{"compound": "Zn₃ZrY₂", "space_group": "P3̄m1, #164", "method": "PET-OMAD-S (machine-learned potential)", "Voigt–Reuss–Hill shear modulus [GPa]": 30.30, "VRH-averaged elastic modulus E [GPa]": 79.85, "C11 [GPa]": 130.1, "C12 [GPa]": 52.75, "C13 [GPa]": 38.01, "C33 [GPa]": 140.0}
{"compound": "Hf2NiSi2", "space_group": "P4/mbm", "method": "MACE-MPA-0 (machine-learned potential)", "Voigt–Reuss–Hill shear modulus [GPa]": 81.03, "VRH-averaged elastic modulus E [GPa]": 205.9, "C11 [GPa]": 195.1, "C12 [GPa]": 99.77, "C13 [GPa]": 132.5, "C33 [GPa]": 261.9}
{"compound": "BaSr2Pd2Cd2", "space_group": "C2/c", "method": "PET-OMat-S (machine-learned potential)", "Voigt–Reuss–Hill shear modulus [GPa]": 12.98, "VRH-averaged elastic modulus E [GPa]": 34.28, "maximum zone-centre vibrational frequency of the computational cell [cm-1]": 157.0, "Ba₃Pd₂Cd₂–Sr₃Pd₂Cd₂ mixing energy (Immm endmembers as reference) [meV/atom]": 8.037, "Poisson's ratio νH in the Hill approximation": 0.320, "isotropic aggregate VP [km/s]": 2.931}
{"compound": "Mg2CuAs2O8", "space_group": "P-1", "method": "DFT-PBEsol", "Voigt–Reuss–Hill shear modulus [GPa]": 37.85, "VRH-averaged elastic modulus E [GPa]": 96.75, "highest spin moment of any atom [μ_B]": 0.624, "Poisson's ratio νH in the Hill approximation": 0.278, "isotropic aggregate VP [km/s]": 5.454, "vt (polycrystal) [km/s]": 3.024}
{"compound": "GaSiGe₂C₃N", "space_group": "Pm, #6", "method": "PET-OMAD-S (machine-learned potential)", "Voigt–Reuss–Hill shear modulus [GPa]": 141.0, "VRH-averaged elastic modulus E [GPa]": 337.9, "maximum zone-centre vibrational frequency of the computational cell [cm-1]": 802.8, "GaSi₃C₃N–GaGe₃C₃N mixing energy (Pm endmembers as reference) [meV/atom]": 20.58, "Poisson's ratio νH in the Hill approximation": 0.198, "Vickers hardness (empirical model) [GPa]": 21.30}
{"compound": "FeTi₅N₆", "space_group": "C2/m, #12", "method": "MACE-MPA-0 (machine-learned potential)", "remark": "not the ground state", "Voigt–Reuss–Hill shear modulus [GPa]": 136.3, "VRH-averaged elastic modulus E [GPa]": 331.6, "Poisson's ratio νH in the Hill approximation": 0.216, "isotropic aggregate VP [km/s]": 8.188, "vt (polycrystal) [km/s]": 4.927, "elastic Debye temperature θD [K]": 770.2}
{"compound": "CdReMn₂Ge₂", "space_group": "Cccm, #66", "method": "MACE-MPA-0 (machine-learned potential)", "Voigt–Reuss–Hill shear modulus [GPa]": 55.53, "VRH-averaged elastic modulus E [GPa]": 139.9, "maximum zone-centre vibrational frequency of the computational cell [cm-1]": 227.2, "Mn₃CdGe₂–Re₃CdGe₂ mixing energy (P6/mmm endmembers as reference) [meV/atom]": -28.25, "Poisson's ratio νH in the Hill approximation": 0.260, "isotropic aggregate VP [km/s]": 4.402}
{"compound": "Rh₂ScSi", "space_group": "I4/mmm, #139", "method": "PET-OMAD-S (machine-learned potential)", "Voigt–Reuss–Hill shear modulus [GPa]": 70.23, "VRH-averaged elastic modulus E [GPa]": 187.9, "C11 [GPa]": 254.4, "C12 [GPa]": 172.4, "C13 [GPa]": 158.8, "C33 [GPa]": 249.6}
{"compound": "ZnBaS₂", "space_group": "P4₂/m, #84", "method": "DFT (r2SCAN)", "Voigt–Reuss–Hill shear modulus [GPa]": 14.95, "VRH-averaged elastic modulus E [GPa]": 38.48, "C11 [GPa]": 48.01, "C12 [GPa]": 12.99, "C13 [GPa]": 22.80, "C33 [GPa]": 63.66}
{"compound": "Cd₂Re₃Mn₃Ge₄", "space_group": "Cmmm, #65", "method": "MACE-MPA-0 (machine-learned potential)", "Voigt–Reuss–Hill shear modulus [GPa]": 56.45, "VRH-averaged elastic modulus E [GPa]": 145.5, "maximum zone-centre vibrational frequency of the computational cell [cm-1]": 225.1, "Poisson's ratio νH in the Hill approximation": 0.289, "isotropic aggregate VP [km/s]": 4.431, "vt (polycrystal) [km/s]": 2.414}
{"compound": "SnInAu₂", "space_group": "Pmmn, #59", "method": "PET-OMAD-S (machine-learned potential)", "Voigt–Reuss–Hill shear modulus [GPa]": 21.90, "VRH-averaged elastic modulus E [GPa]": 60.48, "Poisson's ratio νH in the Hill approximation": 0.381, "isotropic aggregate VP [km/s]": 3.104, "vt (polycrystal) [km/s]": 1.363, "elastic Debye temperature θD [K]": 163.3}
{"compound": "cubic TiS₂", "method": "MACE-MPA-0 (machine-learned potential)", "Voigt–Reuss–Hill shear modulus [GPa]": 24.22, "VRH-averaged elastic modulus E [GPa]": 61.33, "C11 [GPa]": 61.68, "C12 [GPa]": 34.69, "C44 [GPa]": 35.83, "Poisson's ratio νH in the Hill approximation": 0.266}
{"compound": "Zr₄MoHfN₆", "space_group": "Pm, #6", "method": "MACE-MPA-0 (machine-learned potential)", "Voigt–Reuss–Hill shear modulus [GPa]": 113.8, "VRH-averaged elastic modulus E [GPa]": 297.2, "maximum zone-centre vibrational frequency of the computational cell [cm-1]": 485.6, "Poisson's ratio νH in the Hill approximation": 0.305, "isotropic aggregate VP [km/s]": 6.943, "vt (polycrystal) [km/s]": 3.675}
{"compound": "AlZnBa₂", "space_group": "R3m, #160", "method": "PET-MAD-S 1.6 (machine-learned potential)", "Voigt–Reuss–Hill shear modulus [GPa]": 6.25, "VRH-averaged elastic modulus E [GPa]": 15.42, "C11 [GPa]": 33.31, "C12 [GPa]": 5.28, "C13 [GPa]": 1.94, "C33 [GPa]": 12.52}
{"compound": "Pd₃V", "space_group": "Pm3̄m, #221", "method": "PET-OMat-S (machine-learned potential)", "Voigt–Reuss–Hill shear modulus [GPa]": 81.71, "VRH-averaged elastic modulus E [GPa]": 211.9, "C11 [GPa]": 243.3, "C12 [GPa]": 138.6, "C44 [GPa]": 110.1, "Poisson's ratio νH in the Hill approximation": 0.296, "lab value": "Pd3V (I4/mmm): shear modulus 75.5 GPa (ultrasonic sound velocities at 10 MHz)"}
{"compound": "CuAgGa2Se4", "space_group": "I-4", "method": "DFT-PBEsol", "Voigt–Reuss–Hill shear modulus [GPa]": 24.04, "VRH-averaged elastic modulus E [GPa]": 64.23, "CuGaSe₂–AgGaSe₂ mixing energy (I4̄2d endmembers as reference) [meV/atom]": 7.825, "Poisson's ratio νH in the Hill approximation": 0.336, "isotropic aggregate VP [km/s]": 4.139, "vt (polycrystal) [km/s]": 2.057}